* Pt2GeSi (space group Pmc2_1, #26): GGA-PBE average volume per atom 16.2 Å³/atom
* Ru3Nb2 (space group R-3m, #166): RPBE average volume per atom 15.8 Å³/atom
* SnSi3 (space group R3m, #160), ε_[11-20] = +1%, uniaxial: GFN1-xTB (tight binding) average volume per atom 24.2 Å³/atom
* Al2YbSb2 (space group P-3m1, #164): GGA-PBEsol average volume per atom 24.9 Å³/atom
* β-Si3N4, initialized in the P63 phase: non-SCC DFTB (tight binding) average volume per atom 10.5 Å³/atom [lab value: volume = 10.42 Å³/atom (diffraction)]
* tetragonal WO3 (space group P4/nmm, #129): PET-OMAD-S (machine-learned potential) average volume per atom 13.9 Å³/atom [lab value: volume = 13.83 Å³/atom (diffraction)]
* Na5LiS6 (space group Amm2), -1.5% biaxial strain in the (001) plane: PET-OMat-S (machine-learned potential) average volume per atom 21.5 Å³/atom
* NbV (space group Cmmm), -1.2% biaxial strain in the (010) plane: GGA-PBE average volume per atom 15.7 Å³/atom